With PW91, we obtain for the (110) surface of Sn<sub>4</sub>Pt (Ccce, orthorhombic) (film 8.3 angstroms in thickness) (remark: doubtful: it includes the strain energy of another functional's geometry) a surface formation energy of 0.5 J/m².

With PBE+D3(BJ), we obtain for ZrHfS<sub>3</sub>Se (P3m1, trigonal) a lattice parameter a of 3.650 Å and a lattice constant c of 11.62 Å.

Calculations on the (0001) surface of A-type Lu2O3 (P-3m1) (17.3 Å film) with r2SCAN meta-GGA yield a CBM depth below vacuum of 2.4 eV. Experiment gives Lu2O3 (Ia-3) an electron affinity of 2 eV.

Calculations on a neutral Li interstitial in MgZn3O4 (Pm) (32-atom cell, from the pure elements) with MACE-MPA-0 (machine-learned potential) yield a defect formation energy of -0.1 eV.

With DFT-LDA, we obtain for Zr3Si3N8 (Pm) a formation enthalpy of -1.5 eV atom⁻¹.

With PW91, we obtain for the (100) surface of CoNiSi2 (Pmn21) (9.5 Å film) an electronic density of states near the Fermi level (within about 0.2 eV) of 0.426 states/eV per atom.

With DFT (PBEsol), we obtain for the (11-20) surface of Si3C (R3m) (9.9 Å film) a mean NN distance of 2.000 Å, a film thickness measured between the outermost atomic centers of 9.893 Å and a min. internuclear distance of 1.829 Å.

With DFT (PBEsol), we obtain for the (11-20) surface of LuCsS<sub>2</sub> (R-3m, rhombohedral) (film 4.0 angstroms in thickness) a CBM depth below vacuum of 2.2 eV.

With DFT (PBEsol), we obtain for the (11-20) surface of LiNbO3-type ZnGeO3 (R3c) (5.0 Å film) a surface formation energy of 1.1 J/m².

Calculations on theta-Al<sub>2</sub>O<sub>3</sub> with r2SCAN meta-GGA yield a mean atomic volume of 9 Å3/atom. When it is measured, the volume is 9.37 Å³/atom (diffraction).

With r²SCAN+D3(BJ), we obtain for PdCs<sub>2</sub>C<sub>2</sub> (P-3m1, trigonal) a calculated max. energy gap near E<sub>F</sub> of 1.892 eV and a calculated ε(lowest unoccupied) − ε(highest occupied) of 1.892 eV.

With PBE+D3(BJ), we obtain for the (101) surface of Bi<sub>2</sub>O<sub>2</sub>Se (I4/mmm, tetragonal) (film 3.7 angstroms in thickness) (remark: doubtful: it includes the strain energy of another functional's geometry) a surface formation energy of 0.6 J/m².